DFT results

LiAgCrO4 in I-4, uniaxial [001] strain of +3.6% | SG4 | computed energy gap: 1.59 eV
Mg2SnSe4 in Fd-3m | MACE-MPA-0 (machine-learned potential) | bulk modulus: 50 GPa
HgZnSi2O6 in P3m1 | r2SCAN meta-GGA | enthalpy of formation: -1.56 eV/atom
CeRhIn in P-62m, under biaxial strain of -1.5% in the (0001) plane | r2SCAN meta-GGA | mean density of states in a window of roughly ±0.2 eV centred on E_F: 1.391 states/eV per atom | strain energy per atom: 3.782 meV/atom | avg. in-plane stress (+ = tension): -1.342 GPa
pyrite-type SiO2 in Pa-3 | r2SCAN meta-GGA | density ρ: 4.550 g/cc | average nearest-neighbor distance ⟨d_NN⟩: 1.816 Å | a: 4.443 Å | ⟨d_NN⟩ (Si site, 6-fold coordination): 1.816 Å; vs measured: SiO2 (hexagonal quartz-like): density = 2.65 g/cm³
ZnRhF6 in R-3 | SevenNet-l3i5 (machine-learned potential) | volume: 12.9 Å3/atom
MoMnFeZn in F-43m, (001) plane strained biaxially by -4.5%, remaining dimensions unchanged | DFT (PBEsol) | mean density of states in a window of roughly ±0.2 eV centred on E_F: 0.950 states/eV per atom | Fermi-surface average of v_F: 2.018 10⁵ m/s | spin polarization P close to the Fermi level: -65.05 % | largest atomic spin magnetic moment: 0.566 μB | MAE per atom (> 0 for easy axis): 0.005 meV/atom | K_MCA (> 0 for an easy axis): 0.075 MJ/m³
Hf2PtSi2 in C2/m | r2SCAN meta-GGA | elastic Debye temperature θ_D: 323.9 K
Ga2GeTe in Pmn21 | DFT (PBEsol) | volume: 26.6 Å3/atom
MnFeHfSn2 in I-4m2 | HSE06 hybrid DFT | mean density of states in a window of roughly ±0.2 eV centred on E_F: 0.301 states/eV per atom | spin polarization P close to the Fermi level: -5.18 % | largest atomic spin magnetic moment: 4.041 μB
YIn2AlSb4 in I4/mmm | HSE06 hybrid DFT | computed energy gap: 0.00 eV
RbLi2BrCl2 in Immm, uniaxial [010] strain of +0.8% | DFT (PBEsol) | strain energy per atom: 0.117 meV/atom | uniaxial stress σ (positive in tension): 0.196 GPa
NaCaSb in F-43m | DFT-LDA | volume: 31.0 Å3/atom
tetragonal zircon BiVO4 in I41/amd, under biaxial strain of -2.4% in the (001) plane | r2SCAN meta-GGA | volume: 13.9 Å3/atom; vs measured: unstrained BiVO4 (I41/amd): volume = 14.63 Å³/atom (diffraction)
CePtIn2 in Cmcm | DFT (PBEsol) (remark: doubtful: the average over energy may be far from the value at the Fermi level itself, and can even change the other way) | mean density of states in a window of roughly ±0.2 eV centred on E_F: 2.546 states/eV per atom
PtNi6Ge in P-6m2, no spin | r2SCAN meta-GGA | volume: 11.4 Å3/atom
MnB in Cmcm, +1.6% biaxial strain in the (010) plane, other dimensions held | PBEsol+DMFT | max. long-lived d moment (PM state): 1.210 μB | largest instantaneous d-shell moment m_inst: 2.217 μB | QP mass enhancement: 3.018
MgLuNi2P2 in P-3m1, using the MgLaNi2P2 cell parameters | SevenNet-l3i5 (machine-learned potential) | G_Hill: 36.15 GPa | isotropic Young's modulus in the Voigt–Reuss–Hill (VRH) scheme: 92.92 GPa | elastic modulus C11: 195.6 GPa | elastic modulus C12: 83.93 GPa | elastic modulus C13: 57.61 GPa | elastic modulus C33: 51.30 GPa
Hg2MgSSe2 in P-3m1 | HSE06 hybrid DFT | computed energy gap: 0.00 eV
FePtNi14 in Amm2 | HISS | total magnetic moment per atom: 0.96 μB/atom
Sn2Pb3Si3 in Amm2, +1.5% biaxial strain in the (001) plane, other dimensions held | AM05 (remark: doubtful: the k-mesh, or the interpolation on it, may be too coarse) | mean density of states in a window of roughly ±0.2 eV centred on E_F: 0.146 states/eV per atom
Co4NiCu5 in Cm, +2.4% biaxial strain in the (100) plane, other dimensions held | DFT (PBEsol) | average nearest-neighbor distance ⟨d_NN⟩: 2.438 Å | minimum first-shell coordination distance d_min of Ni: 2.453 Å | maximum distance from Ni to its first-shell neighbors: 2.572 Å
Pt2Se3 in Cmcm | r²SCAN+rVV10 | mean density of states in a window of roughly ±0.2 eV centred on E_F: 0.255 states/eV per atom
monoclinic AlNbO4, uniaxial [010] strain of +0.75% | DD-PBE0 | computed direct band gap: 6.286 eV